Simulation summary

Calculations on the (110) surface of Y2IrNi (Amm2) (8.4 Å film) with r2SCAN+rVV10 yield a work function of 3.57 eV.

Calculations on Ir substituting for Te in alpha-TeO2 (P41212) (12.5% Ir) with HSE06 yield a net spin moment of the cell of 1 μB and a largest spin moment on one atom of 0.590 μB.

With BEEF-vdW, we obtain for a (0001)-oriented slab of titanium bismuth nitride Ti6Bi2N (thickness: approx. 14 Å, indexing: ordered cell, substitution: As for outermost Bi) (remark: doubtful: the cells may be in different spin or electronic states, so their differences needn't come from the stated change) a density of states within about 0.2 eV of the Fermi level of 1.195 states/eV per atom.

With rev-vdW-DF2, we obtain for WHfTe3S (Cm) (remark: doubtful: it includes the strain energy of another functional's geometry) an energy of mixing from WHfTe4 and WHfS4 in the Cm structure of 20.32 meV/atom.

With MGGAC, we obtain for a neutral Al-on-Ga antisite in GaAl3N4 (I-42m) (40-atom cell) a calculated widest gap near the Fermi level of 4.251 eV and a calculated gap between filled and empty levels of 4.251 eV. When Al0.75Ga0.25N (alloy, wurtzite, P63mc) is measured, the band gap is 5.25 eV (film, 300 K, deep-UV photoluminescence).

Calculations on Rh3Pt12Cu intermetallic (P4/mmm) with PBEsol yield an elastic constant C33 of 375.0 GPa, an elastic constant C44 of 114.5 GPa and a Poisson's ratio (Hill average) of 0.351.

With HSE06, we obtain for a Ge_{Sb} center in half-Heusler ZrRuSb (site fraction 1/8) a substitution energy of 1.14 eV.

Calculations on a (1 0 0) slab of Mn4Co3Ni intermetallic (I4/mmm) (film 4.0 angstroms in thickness) with HSE12 yield a calculated band gap of 0.00 eV.

With MACE-MPA-0 (machine-learned potential), we obtain for a Ga_{Ge} center in magnesium scandium copper germanide Mg3Sc3CuGe2 (P31m) (site fraction 1/6) a substitution energy of 0.55 eV.

Calculations on the (001) surface of MgGa12 (Im-3) (11.6 Å film) with HSE06 (remark: doubtful: it includes the strain energy of another functional's geometry) yield a surface energy of 0.52 J/m².

With PBEsol, we obtain for a neutral Ba vacancy in Ba2TaAs3 (Cmcm) (24-atom cell, from the pure elements) a formation energy of 2.76 eV.

Calculations on germanium disulfide (Fdd2) with HSE06 yield a calculated widest gap near the Fermi level of 3.540 eV and a calculated gap between filled and empty levels of 3.540 eV. When GeS2 (amorphous) is measured, the optical gap is 3.2 eV (298 K, approximate).

With LDA, we obtain for a (110)-oriented slab of barium palladium telluride BaPdTe (film thickness ~11 Å, plane indexed on the ordered lattice) an electron affinity of 2.81 eV.

With PBEsol, we obtain for B2 IrAl (Pm-3m) a density of states within about 0.4 eV of the Fermi level of 0.371 states/eV per atom.

Calculations on a (110) film of PtCuAl (about 8 Å thick, with Co for the outermost Cu) with r2SCAN yield a work function of 4.50 eV.

Calculations on YInGa2Al2N6 (C2) with LDA yield a volume of 12.4 Å³ per atom.